Computed values

In the lab, TaCr2 (P63/mmc) shows a volume of 14.11 Å³/atom (diffraction). When TaCr2 [#227] is calculated with DFT-r2SCAN, the mean atomic volume is 13.6 Å3/atom.
When NaLiBe2Sb2 [#164] is calculated with PET-OMat-S (machine-learned potential), the mean atomic volume is 20.0 Å3/atom.
We ran DFT-HSE06 on L10 manganese aluminum (under uniaxial strain of +0.5% in the [100] direction) (remark: doubtful) and found that its mean atomic volume is 15.3 Å3/atom.
We ran DFT-HSE06 on In2S2Se [#109] and found that its mean atomic volume is 31.6 Å3/atom.
When AlAgZn [#187] is calculated with LAK, the mean atomic volume is 17.2 Å3/atom.
When RbAlTe2 [#140] is calculated with TPSS, the mean atomic volume is 35.2 Å3/atom.
When ZrGaCd2 [#139] is calculated with DFT-HSE06, the mean atomic volume is 20.5 Å3/atom.
We ran DFT-PBEsol on Cd4TeO3 [P-43m] and found that its mean atomic volume is 19.5 Å3/atom.
We ran DFT-PBEsol on YbHgSn [#186] (+1% equibiaxial strain in (0001)) and found that its mean atomic volume is 25.1 Å3/atom.
When ZrSe2I2 [#12] is calculated with r2SCAN+D3(BJ)-ATM, the mean atomic volume is 33.1 Å3/atom.
When MnGaAl2 [#139] is calculated with DFT (LDA), the mean atomic volume is 13.3 Å3/atom.
When KCuCl2 [#166] (+2% equibiaxial strain in (0001)) is calculated with DFT-r2SCAN, the mean atomic volume is 36.2 Å3/atom.
When MgAlIn2 [#22] is calculated with DFT-r2SCAN, the mean atomic volume is 21.9 Å3/atom.
When Mg2Cd3SSe4 [R3m] (+1.5% biaxial strain in the (0001) plane) is calculated with PET-MAD-S 1.6 (machine-learned potential), the mean atomic volume is 27.5 Å3/atom.
When Cd2Zn4S3Se3 [P3m1] (+0.5% biaxial strain in the (10-10) plane) is calculated with DFT-PBEsol, the mean atomic volume is 22.6 Å3/atom.
We ran DFT (LDA) on CsInI2 [#15] (remark: doubtful: it relaxed to a cell whose proportions differ from the given one's by over 8%) and found that its mean atomic volume is 44.6 Å3/atom.
When Y2Zr4Pt5Rh [#139] is calculated with DFT-PBEsol, the mean atomic volume is 19.0 Å3/atom.
We ran DFT-r2SCAN on ZrHf2NbN4 [#123] and found that its mean atomic volume is 11.5 Å3/atom.
We ran DFT-HSE06 on TaV3Si2C2 [#156] and found that its mean atomic volume is 11.6 Å3/atom.
We ran SevenNet-0 (machine-learned potential) on CaY2InC [#123] and found that its mean atomic volume is 24.3 Å3/atom.
When Mo2BGe [P63/mmc] is calculated with DFT-r2SCAN, the mean atomic volume is 13.5 Å3/atom.
We ran MACE-MPA-0 (machine-learned potential) on MgSnSiO5 [Cc] and found that its mean atomic volume is 12.3 Å3/atom.
We ran DFT-r2SCAN on RbMoTeO6 [#149] (under uniaxial strain of -0.5% in the [0001] direction) and found that its mean atomic volume is 16.8 Å3/atom.
When YZrN2 [#12] is calculated with PET-OMAD-S (machine-learned potential), the mean atomic volume is 12.8 Å3/atom.
We ran DFT-r2SCAN on ZrSnO4 [#119] and found that its mean atomic volume is 14.1 Å3/atom.
We ran HSE12s on Sr3CuAg2As3 [#155] (-3% equibiaxial strain in (10-10)) and found that its mean atomic volume is 23.5 Å3/atom.
We ran PET-MAD-S 1.6 (machine-learned potential) on LiCuHgSiS4 [#82] and found that its mean atomic volume is 19.9 Å3/atom.
We ran optB88-vdW on AlGaSSe2 [R3m] and found that its mean atomic volume is 22.5 Å3/atom.
Experiment gives unstrained HfSiO4 (I41/amd) a volume of 10.73 Å³/atom (diffraction). We ran r2SCAN0 on zircon-type hafnium silicate (-1% equibiaxial strain in (110)) and found that its mean atomic volume is 10.5 Å3/atom.
When unstrained ScN (Fm-3m) is measured, the volume is 11.39 Å³/atom (diffraction). We ran DFT-PBEsol on rocksalt scandium nitride (under uniaxial strain of +4.5% in the [111] direction) and found that its mean atomic volume is 11.5 Å3/atom.
We ran DFT-r2SCAN on LaAu4In [#216] and found that its mean atomic volume is 21.2 Å3/atom.
We ran PET-MAD-S 1.6 (machine-learned potential) on K2NaLiTeSe [#24] and found that its mean atomic volume is 29.6 Å3/atom.